First-principles data

| formula | symmetry | theory | lattice constant a [Å] | lattice constant c [Å] | measured |
|---|---|---|---|---|---|
| ZnBr2 | I41/acd | r2SCAN+rVV10 | 11.204 | 21.837 | a = 11.389, c = 21.773 Å (diffraction) |